Simulation summary

1. rock-salt SrTe (space group Fm-3m), -3% uniaxial strain along [001]: PET-MAD-S 1.6+D3(BJ) (machine-learned potential) directionally averaged lattice thermal conductivity κL at 300 K 12.08 W/(m·K), lattice thermal conductivity perpendicular to the c axis at 300 K 10.42 W/(m·K), c-axis lattice thermal conductivity at 300 K 15.41 W/(m·K), direction-averaged lattice contribution to the thermal conductivity at 300 K with every element isotopically pure 12.45 W/(m·K)
2. B1 BaTe, +1.5% uniaxial strain along [001]: PET-MAD-S 1.6 (machine-learned potential) directionally averaged lattice thermal conductivity κL at 300 K 7.104 W/(m·K), lattice thermal conductivity perpendicular to the c axis at 300 K 7.573 W/(m·K), c-axis lattice thermal conductivity at 300 K 6.165 W/(m·K), direction-averaged lattice contribution to the thermal conductivity at 300 K with every element isotopically pure 7.283 W/(m·K)
3. Li₂CuSb (space group #216), +1% uniaxial strain along [111]: PET-OMat-S (machine-learned potential) directionally averaged lattice thermal conductivity κL at 300 K 2.396 W/(m·K), lattice thermal conductivity perpendicular to the c axis at 300 K 2.449 W/(m·K), c-axis lattice thermal conductivity at 300 K 2.289 W/(m·K), direction-averaged lattice contribution to the thermal conductivity at 300 K with every element isotopically pure 2.408 W/(m·K)
4. AlBP₂ (space group #115): PET-OMAD-S (machine-learned potential) directionally averaged lattice thermal conductivity κL at 300 K 96.37 W/(m·K), lattice thermal conductivity perpendicular to the c axis at 300 K 103.4 W/(m·K), c-axis lattice thermal conductivity at 300 K 82.24 W/(m·K), direction-averaged lattice contribution to the thermal conductivity at 300 K with every element isotopically pure 97.78 W/(m·K)
5. half-Heusler LiMgAs: PET-OMat-S (machine-learned potential) directionally averaged lattice thermal conductivity κL at 300 K 8.685 W/(m·K), direction-averaged lattice contribution to the thermal conductivity at 300 K with every element isotopically pure 8.848 W/(m·K)
6. rhombohedral LaAlO₃, at 3 GPa: PET-OMAD-S (machine-learned potential) directionally averaged lattice thermal conductivity κL at 300 K 6.672 W/(m·K), lattice thermal conductivity perpendicular to the c axis at 300 K 6.391 W/(m·K), c-axis lattice thermal conductivity at 300 K 7.233 W/(m·K), direction-averaged lattice contribution to the thermal conductivity at 300 K with every element isotopically pure 6.677 W/(m·K) [observed: LaAlO3 (R-3c) at ambient pressure: thermal conductivity = 11.5 W/(m K) (295 K, dc heated bar), thermal conductivity = 9 W/(m K) (295 K), thermal conductivity = 0.32 W/(cm K), or 32 W/(m K) (single crystal, substrate at superconducting YBCO bolometer operating temperature)]
7. antifluorite K₂S, at 1.5 GPa: PET-MAD-S 1.6 (machine-learned potential) directionally averaged lattice thermal conductivity κL at 300 K 6.005 W/(m·K), direction-averaged lattice contribution to the thermal conductivity at 300 K with every element isotopically pure 6.051 W/(m·K)
8. cubic Ca₂Si: PET-MAD-S 1.6 (machine-learned potential) directionally averaged lattice thermal conductivity κL at 300 K 8.553 W/(m·K), direction-averaged lattice contribution to the thermal conductivity at 300 K with every element isotopically pure 8.799 W/(m·K)
9. delafossite ScCuO2 (space group R-3m): PBEsol (remark: doubtful) directionally averaged lattice thermal conductivity κL at 300 K 15.05 W/(m·K), c-axis lattice thermal conductivity at 300 K 16.25 W/(m·K), direction-averaged lattice contribution to the thermal conductivity at 300 K with every element isotopically pure 15.24 W/(m·K)
10. zinc blende AlAs: PBEsol directionally averaged lattice thermal conductivity κL at 300 K 73.49 W/(m·K), direction-averaged lattice contribution to the thermal conductivity at 300 K with every element isotopically pure 73.49 W/(m·K) [observed: thermal conductivity = 84 W/(m K) (sphalerite, 300 K)]
11. ordered Cd₀.₅Zn₀.₅S (space group #115), at 0.5 GPa: PET-MAD-S 1.6+D3(BJ) (machine-learned potential) directionally averaged lattice thermal conductivity κL at 300 K 13.05 W/(m·K), lattice thermal conductivity perpendicular to the c axis at 300 K 14.05 W/(m·K), c-axis lattice thermal conductivity at 300 K 11.05 W/(m·K), direction-averaged lattice contribution to the thermal conductivity at 300 K with every element isotopically pure 13.95 W/(m·K)
12. Cd₂MgS₂Se (space group #119): PET-MAD-S 1.6 (machine-learned potential) directionally averaged lattice thermal conductivity κL at 300 K 7.295 W/(m·K), lattice thermal conductivity perpendicular to the c axis at 300 K 7.939 W/(m·K), direction-averaged lattice contribution to the thermal conductivity at 300 K with every element isotopically pure 7.494 W/(m·K)
13. ordered Ga₀.₂₅Al₀.₇₅N (space group #156): PET-OMat-S (machine-learned potential) directionally averaged lattice thermal conductivity κL at 300 K 136.2 W/(m·K), lattice thermal conductivity perpendicular to the c axis at 300 K 168.4 W/(m·K), c-axis lattice thermal conductivity at 300 K 71.63 W/(m·K), direction-averaged lattice contribution to the thermal conductivity at 300 K with every element isotopically pure 141.4 W/(m·K)
14. zinc blende BP (space group #216), -1.2% biaxial strain in the (001) plane: PBEsol directionally averaged lattice thermal conductivity κL at 300 K 570.7 W/(m·K), lattice thermal conductivity perpendicular to the c axis at 300 K 570.4 W/(m·K), c-axis lattice thermal conductivity at 300 K 571.5 W/(m·K), direction-averaged lattice contribution to the thermal conductivity at 300 K with every element isotopically pure 645.1 W/(m·K) [observed: unstrained BP (F-43m): thermal conductivity = 350 W/(m K) (300 K), thermal conductivity = 540 W/(m K); unstrained BP (cubic, F-43m): thermal conductivity = 500 W/(m K) (298 K)]
15. rock-salt MgS (space group Fm-3m), +1% biaxial strain in the (001) plane: PET-OMat-S (machine-learned potential) directionally averaged lattice thermal conductivity κL at 300 K 12.77 W/(m·K), lattice thermal conductivity perpendicular to the c axis at 300 K 12.07 W/(m·K), c-axis lattice thermal conductivity at 300 K 14.17 W/(m·K), direction-averaged lattice contribution to the thermal conductivity at 300 K with every element isotopically pure 13.24 W/(m·K)
16. Be2C (space group Fm-3m), at 15 GPa: PET-OMAD-S (machine-learned potential) directionally averaged lattice thermal conductivity κL at 300 K 151.6 W/(m·K), direction-averaged lattice contribution to the thermal conductivity at 300 K with every element isotopically pure 154.3 W/(m·K) [observed: Be2C (Fm-3m) at ambient pressure: thermal conductivity = 20.9 W/(m K) (ceramic, 293 to 697 K, hot-pressed or sintered)]
17. ScGaN2 (space group P3m1), at 5 GPa: PET-OMat-S (machine-learned potential) directionally averaged lattice thermal conductivity κL at 300 K 44.81 W/(m·K), lattice thermal conductivity perpendicular to the c axis at 300 K 48.87 W/(m·K), c-axis lattice thermal conductivity at 300 K 36.69 W/(m·K), direction-averaged lattice contribution to the thermal conductivity at 300 K with every element isotopically pure 46.21 W/(m·K)
18. wurtzite GaAs (space group #186): PET-OMat-S+D3(BJ) (machine-learned potential) directionally averaged lattice thermal conductivity κL at 300 K 32.12 W/(m·K), lattice thermal conductivity perpendicular to the c axis at 300 K 32.39 W/(m·K), c-axis lattice thermal conductivity at 300 K 31.57 W/(m·K), direction-averaged lattice contribution to the thermal conductivity at 300 K with every element isotopically pure 32.65 W/(m·K) [observed: GaAs (F-43m): thermal conductivity = 0.455 W/(cm K), thermal conductivity = 0.46 W/(cm K), or 46 W/(m K) (high resistivity)]
19. rock salt BaS, at 1.5 GPa: PET-OMAD-S (machine-learned potential) directionally averaged lattice thermal conductivity κL at 300 K 6.559 W/(m·K), direction-averaged lattice contribution to the thermal conductivity at 300 K with every element isotopically pure 6.594 W/(m·K)
20. 6H-SiC (space group P63mc), +0.8% biaxial strain in the (11-20) plane: PET-OMAD-S+D3(BJ) (machine-learned potential) directionally averaged lattice thermal conductivity κL at 300 K 393.6 W/(m·K), lattice thermal conductivity perpendicular to the c axis at 300 K 446.0 W/(m·K), c-axis lattice thermal conductivity at 300 K 288.8 W/(m·K), direction-averaged lattice contribution to the thermal conductivity at 300 K with every element isotopically pure 442.5 W/(m·K) [observed: unstrained SiC (6H, P63mc): thermal conductivity = 4.9 W/(cm K) (298 K), thermal conductivity = 490 W/(m K) (single crystal, in the basal plane, 300 K, high purity), thermal conductivity = 273 W/(m K) (single crystal, along c, 300 K, semi-insulating)]
21. ordered Ga₀.₅Al₀.₅N (space group #160), at 1.5 GPa: PET-MAD-S 1.6 (machine-learned potential) directionally averaged lattice thermal conductivity κL at 300 K 157.9 W/(m·K), lattice thermal conductivity perpendicular to the c axis at 300 K 175.1 W/(m·K), c-axis lattice thermal conductivity at 300 K 123.6 W/(m·K), direction-averaged lattice contribution to the thermal conductivity at 300 K with every element isotopically pure 171.8 W/(m·K)
22. rock salt LiF: PBEsol directionally averaged lattice thermal conductivity κL at 300 K 12.57 W/(m·K), direction-averaged lattice contribution to the thermal conductivity at 300 K with every element isotopically pure 12.65 W/(m·K) [observed: thermal conductivity = 11.3 W/(m K) (cubic)]
23. cubic AlP, +1% uniaxial strain along [001]: PET-OMAD-S (machine-learned potential) directionally averaged lattice thermal conductivity κL at 300 K 85.02 W/(m·K), lattice thermal conductivity perpendicular to the c axis at 300 K 84.13 W/(m·K), c-axis lattice thermal conductivity at 300 K 86.80 W/(m·K), direction-averaged lattice contribution to the thermal conductivity at 300 K with every element isotopically pure 85.02 W/(m·K) [observed: unstrained AlP (F-43m): thermal conductivity = 0.9 W/(cm K), or 90 W/(m K) (300 K); unstrained AlP (zincblende, F-43m): thermal conductivity = 90 W/(m K) (298 K)]
24. BeZn₂S₂Se (space group #156): PBEsol (remark: doubtful) directionally averaged lattice thermal conductivity κL at 300 K 11.74 W/(m·K), lattice thermal conductivity perpendicular to the c axis at 300 K 12.81 W/(m·K), c-axis lattice thermal conductivity at 300 K 9.598 W/(m·K), direction-averaged lattice contribution to the thermal conductivity at 300 K with every element isotopically pure 12.21 W/(m·K)